crystal & symmetry & system & functional & remark & result & experiment \\
\hline
tantalum(IV) sulfide & - & atomically thin sheet, under an in-plane biaxial strain of +2.4% & PW91 & - & average DOS within approximately ±0.2 eV of the Fermi level 0.824 states/eV per atom; strain energy per atom 17.26 meV/atom; mean normal membrane stress (tension positive) 3.439 N/m & - \\
Al₃Ga₂N₄As & Imm2 & - & DFT-PBEsol & - & volume per atom 12.7 Å³ per atom & - \\
ReWS₄ & P6̄m2 & - & DFT-r2SCAN & - & magnetic moment 0.15 μ_B/atom & - \\
ordered Ge₀.₅Si₀.₅O₂ & Cmmm & - & DFT-PBEsol & - & calculated smallest direct gap 3.336 eV & - \\
Sn₅Ag₉ & P3m1 & - & PET-OMAD-S (machine-learned potential) & without LO-TO splitting & highest-frequency Γ mode without LO–TO splitting 170 cm^-1 & - \\
rocksalt quicklime & - & - & r2SCANh+D4+SOC & - & calculated smallest direct gap 5.468 eV & smallest direct gap 7.08 eV (assigned to Γ though others put the least direct gap at X, at an unstated temperature) \\
MoW₂HfO₈ & P2/m & - & DFT-PBEsol & - & theoretical density 9.324 g/cc; mean nearest-neighbour (NN) spacing 1.976 Å; unit-cell edge length a 4.915 Å; b lattice parameter 2.854 Å; unit-cell parameter c 9.779 Å; ∠(a, c) of the conventional cell 90.87 deg & - \\
ErGdFe4 & P-3m1 & - & PBE+U & - & unit-cell edge length a 5.177 Å; unit-cell parameter c 8.359 Å & - \\
CoRh & R3̄m & under 4.5 GPa & DFT-PBEsol & - & volume change -1.800 % & - \\
MgNd5Mn2Al2 & Cmcm & - & DFT-PBE & - & volume per atom 26.4 Å³ per atom & - \\
Ta₂ScYO₈ & P2 & under uniaxial strain of +0.8% in the [010] direction & MACE-MPA-0 (machine-learned potential) & - & volume per atom 12.6 Å³ per atom & - \\
Al₃B₅N₈ & Pmm2 & - & PBE0@PBE & - & calculated VBM–CBM gap 4.82 eV & - \\
MoNbTi₂Si₈ & Pmm2 & - & DFT-PBE & - & theoretical density 4.858 g/cc; mean nearest-neighbour (NN) spacing 2.509 Å; unit-cell edge length a 3.531 Å; b lattice parameter 3.572 Å; unit-cell parameter c 13.80 Å; mean distance d_avg of the 10 nearest atoms from the Mo site 2.689 Å & - \\
ordered In₀.₆₂₅Ga₀.₃₇₅N & P4̄ & (001) biaxial strain, ε = +1% & DFT-PBE & - & volume per atom 14.4 Å³ per atom & - \\
MgCdS2 & R3m & -2% biaxial strain in the (0001) plane & RPBE & - & volume per atom 25.1 Å³ per atom & - \\
SrCeO3 & P3m1 & -1.5% biaxial strain in the (0001) plane & PBE+U & - & volume per atom 15.5 Å³ per atom & - \\
ordered Cd₀.₂₅Mg₀.₇₅Se₀.₂₅Te₀.₇₅ & Pmm2 & - & DFT-PBEsol & - & compression modulus 40 GPa & - \\
In2YAl3N6 & Cm & - & DFT-PBEsol & - & mean distance d_avg of the 4 nearest atoms from the Y site 2.190 Å & - \\
Bi₂Mg₂Ca & P3̄m1 & under uniaxial strain of -1% in the [11̄00] direction & DFT-PBEsol & - & strain energy per atom 0.587 meV/atom; uniaxial stress (+ tensile, − compressive) -0.587 GPa & - \\
W3Ta5 & Cmm2 & - & EAM (force field) & - & volume per atom 17.1 Å³ per atom & - \\
TiBiFe2O6 & R3 & - & DFT-PBE & - & volume per atom 11.8 Å³ per atom & - \\
rutile molybdenum dioxide & - & - & MACE-MPA-0 (machine-learned potential) & - & compression modulus 220 GPa & - \\
SrPbZr2O6 & P4/mmm & - & DFT-r2SCAN & - & volume per atom 14.3 Å³ per atom & - \\
B1 yttrium bismuthide & - & - & DFT-PBEsol & - & C44 20.93 GPa; melting temperature 1948 K; ν_VRH 0.262; polycrystalline longitudinal sound velocity 3.582 km/s; vt (polycrystal) 2.034 km/s; θD^el 215.8 K & melting point 2293 K \\
ordered HgS₀.₅Te₀.₅ & P3m1 & cell parameters taken from Cd₂STe & PET-MAD-S 1.6+D3(BJ) (machine-learned potential) & without LO-TO splitting & highest-frequency Γ mode without LO–TO splitting 251 cm^-1 & - \\
ordered BeTe₀.₅S₀.₅ & P4̄m2 & - & GW (G0W0 from PBE) & - & calculated smallest direct gap 2.691 eV & - \\
γ-lithium beryllium silicate & - & (001) biaxial strain, ε∥ = -1.5%, ε⊥ = 0 & DFT-PBEsol & - & mean nearest-neighbour (NN) spacing 1.697 Å; shortest Si nearest-neighbour distance 1.630 Å; distance from silicon to the furthest atom in its first coordination sphere 1.643 Å & - \\
α-Ga2O3 & R-3c & +1% biaxial strain in the (0001) plane, other dimensions held & HSE06@PBE & - & calculated VBM–CBM gap 3.72 eV & unstrained Ga2O3 (α, corundum, R-3c): band gap 5.1 eV \\
wurtzite mercuric telluride & - & (112̄0) biaxial strain, ε = +1.2% & Stillinger-Weber (force field) & without LO-TO splitting & highest-frequency Γ mode without LO–TO splitting 169 cm^-1 & HgTe (zinc blende, F-43m): highest zone-centre phonon 116 cm⁻¹ (film, 1.5 K, resonant Raman scattering) \\
ordered GaP₀.₆As₀.₄ & R3m & (0001) biaxial strain, ε = +1.2% & DFT-PBE & - & hole effective mass (harmonic mean over directions) 0.124 m0; strain energy per atom 3.179 meV/atom; avg. in-plane stress (+ = tension) 1.891 GPa & - \\
ReMo₂WS₈ & P3m1 & (0001) biaxial strain, ε∥ = +2%, ε⊥ = 0 & PBE+D3(BJ) & - & mean nearest-neighbour (NN) spacing 2.410 Å; shortest Re nearest-neighbour distance 2.389 Å; distance from rhenium to the furthest atom in its first coordination sphere 2.391 Å & - \\
ordered Sn₀.₂₅Ge₀.₇₅Se & Cm & - & DFT-PBE & - & me* 0.21 m0 & - \\